First-principles data

Calculations on GeMoN2F4 [Amm2, No. 38] with HSE06 hybrid DFT yield a calculated band gap Eg of 3.99 eV.

With SCAN, we obtain for LaScAl2O6 [I-42m, No. 121] (external pressure of 1.5 GPa) a calculated minimum vertical band gap of 3.507 eV.

Calculations on SbB3O6 [C2, No. 5] with GGA-PBEsol (remark: without LO-TO splitting) yield a maximum zone-center phonon frequency (no LO-TO splitting) of 1461 cm-1.

With r2SCAN meta-GGA, we obtain for B2AlAsSb2 [P3m1] (remark: doubtful: it includes the strain energy of another functional's geometry) a formation energy per atom of 0.08 eV atom⁻¹.

Calculations on an atomically thin sheet of ZrS2 (uniaxially strained by -1.5% along a shortest lattice vector) with GGA-PBE yield an energy difference ΔE with respect to the unstrained lattice of 2.150 meV atom⁻¹ and a σ2D (uniaxial, tensile positive) of -1.137 N/m.

Calculations on beta-brass (CuZn) [Pm-3m] with PET-MAD-S 1.6 (machine-learned potential) (remark: without LO-TO splitting) yield a maximum zone-center phonon frequency (no LO-TO splitting) of 209 cm-1.

With SCAN, we obtain for Sr2TiPbO6 [P4/mmm, No. 123] a calculated band gap Eg of 1.46 eV.

With DFT-LDA, we obtain for ZrTe2 [P-3m1] (+1% biaxial strain in the (0001) plane) a mean density of states in a window of roughly ±0.2 eV centred on EF of 0.315 states/eV per atom, a Fermi velocity averaged over the Fermi surface of 5.087 10⁵ m/s, an energy difference ΔE with respect to the unstrained lattice of 1.581 meV atom⁻¹ and an average in-plane stress (tensile positive) of 0.935 GPa.

Calculations on In2GaSb2As [Imm2, No. 44] with r2SCAN meta-GGA (remark: without LO-TO splitting) yield a maximum zone-center phonon frequency (no LO-TO splitting) of 223 cm-1.

Calculations on Al2PSb [Ima2, No. 46] with GGA-PBE yield a relative energy E_rel (reference: P-4m2 ordering) of 7.497 meV atom⁻¹.

With GGA-PBEsol, we obtain for Co2PtCu4 [R3m, No. 160] (biaxially strained by -3.6% in the (0001) plane) a mean density of states in a window of roughly ±0.2 eV centred on EF of 0.736 states/eV per atom, a spin polarisation of the electronic states near the Fermi level of -55.61 %, a highest spin magnetic moment among all atomic sites of 1.679 μB, an energy difference ΔE with respect to the unstrained lattice of 44.57 meV atom⁻¹ and an average in-plane stress (tensile positive) of -17.96 GPa.

With GFN1-xTB (tight binding), we obtain for Si-II (uniaxial strain ∥ [110]: +3%) a volume of 17.1 A^3/atom. Experimentally, unstrained Si (Fd-3m) has a volume of 20.02 Å³/atom (298 K, diffraction).

With r2SCAN meta-GGA, we obtain for Hf3ZrO8 [P1, No. 1] (shear strain of +1.5% between the [010] and [001] directions) an energy difference ΔE with respect to the unstrained lattice of 0.866 meV atom⁻¹ and a shear stress of 1.521 GPa.

Calculations on Al8P7As [Cm, No. 8] (in the Ga8P7As lattice) with GGA-PBEsol (remark: doubtful) yield an electron effective mass m* of 0.20 mₑ.

With MS2, we obtain for an atomically thin sheet of WS2 (remark: without LO-TO splitting) a maximum zone-center phonon frequency (no LO-TO splitting) of 449 cm-1.

Calculations on TiTaAgCu2 [I4mm, No. 107] with MACE-MPA-0 (machine-learned potential) yield a C44 of 69.05 GPa, an isotropic Poisson ratio (VRH) of 0.354, a vL (polycrystal) of 4.136 km/s, a polycrystalline transverse sound velocity of 1.965 km/s and a Debye temperature ΘD from the average sound velocity of 264.9 K.